Simulation summary

## kawazulite (Bi2SeTe2)
r2SCAN+rVV10 results
volume: 33.0 Å^3/atom

## Ge5Si2 (R3m)
PBEsol results
volume: 21.9 Å^3/atom

## Ni3MgLi2H9 (P-3m1), -3% (0001) biaxial strain
PET-OMat-S (machine-learned potential) results
volume: 6.8 Å^3/atom

## C3Se8 (P-1), at 1 GPa
r2SCAN+D3(BJ) results
volume: 22.4 Å^3/atom

## TiNb2S2Se4 (P3m1)
vdW-DF3-opt1 results
volume: 21.1 Å^3/atom

## Sc2Ca2O5 (Pbam), at 6 GPa
r2SCAN results
volume: 12.5 Å^3/atom

## AuCu3-type Al3Pu
MACE-MPA-0 (machine-learned potential) results
remark: not the ground state
volume: 19.5 Å^3/atom

## Ni2Pd2Au3In2 (P1), P1 order
r2SCAN results
volume: 15.9 Å^3/atom

## Cu6AgNi (P2/m), at 7.5 GPa
r2SCAN results
volume: 11.6 Å^3/atom

## NiAs-type MgTe, uniaxial [11-20] strain of +1%
HSE06 results
volume: 26.1 Å^3/atom
lab value: unstrained MgTe (P63mc): volume = 33.00 Å³/atom (diffraction)

## Al4GaN2As3 (I-4m2)
PBEsol results
volume: 16.8 Å^3/atom

## ordered Sn0.5Ge0.5 (Pmma)
GFN1-xTB (tight binding) results
volume: 28.3 Å^3/atom

## Sn2Ni2Sr (I4/mmm)
PBEsol results
volume: 21.0 Å^3/atom

## C12H12Br2Cl2CuN2 (P-1), +1.5% (001) biaxial strain
r2SCAN+D3(BJ) results
volume: 12.1 Å^3/atom
lab value: unstrained C12H12Br2Cl2CuN2 (P-1): volume = 12.40 Å³/atom (111 K, diffraction)

## GaPdSc (Pnma)
SevenNet-l3i5 (machine-learned potential) results
volume: 17.7 Å^3/atom

## MnP-type PdGe (Pnma), at 5 GPa
optPBE-vdW results
volume: 16.2 Å^3/atom
lab value: PdGe (Pnma) at ambient pressure: volume = 15.75 Å³/atom (diffraction)

## CoTaScSi2 (C2/m)
SevenNet-l3i5 (machine-learned potential) results
volume: 15.0 Å^3/atom

## Pb3O4 (Pbam), -1% (001) biaxial strain
HSE06 results
volume: 17.2 Å^3/atom
lab value: unstrained Pb3O4 (P42/mbc): volume = 18.20 Å³/atom (293 K, diffraction)

## Sn6Ge7Pb3 (Pm)
SevenNet-l3i5 (machine-learned potential) results
volume: 31.6 Å^3/atom

## W3NbS3Se5 (P3m1), -2% (0001) biaxial strain
GFN1-xTB (tight binding) results
remark: doubtful: it relaxed to a cell whose proportions differ from the given one's by over 8%
volume: 17.2 Å^3/atom

## Ni3AuCu2In2 (Amm2)
r2SCAN results
volume: 14.0 Å^3/atom

## Sn2AuNi3 (P6/mmm)
PBEsol results
volume: 16.4 Å^3/atom

## Cd3Pb2S4Se (R3m)
PET-MAD-S 1.6 (machine-learned potential) results
volume: 29.6 Å^3/atom

## Ga6PAs5 (C2)
r2SCAN results
volume: 22.3 Å^3/atom

## OsBaGeO6 (P-31c)
MACE-MPA-0 (machine-learned potential) results
volume: 15.2 Å^3/atom

## PdIrHf2Si2 (P21/c)
PET-OMat-S (machine-learned potential) results
volume: 16.1 Å^3/atom

## TlLa2NaSe4 (P2/m)
r2SCAN results
volume: 30.8 Å^3/atom

## AgLi2AsI6 (R-3), at 4 GPa
PBEsol results
volume: 26.7 Å^3/atom

## Y2RuZnC (P4/mmm), +2% biaxial strain in the (100) plane
PBEsol results
volume: 19.1 Å^3/atom

## hexagonal Al4SiC4, uniaxial [0001] strain of -2%
PBEsol results
volume: 11.1 Å^3/atom
lab value: unstrained Al4SiC4 (P63mc): volume = 11.20 Å³/atom (298 K, diffraction)

## TlLa2NaSe3S (C2/m), C2/m ordering, 42% unlike pairs
PBEsol results
volume: 29.0 Å^3/atom

## BeCN2 (I-42d)
BEEF-vdW results
volume: 9.7 Å^3/atom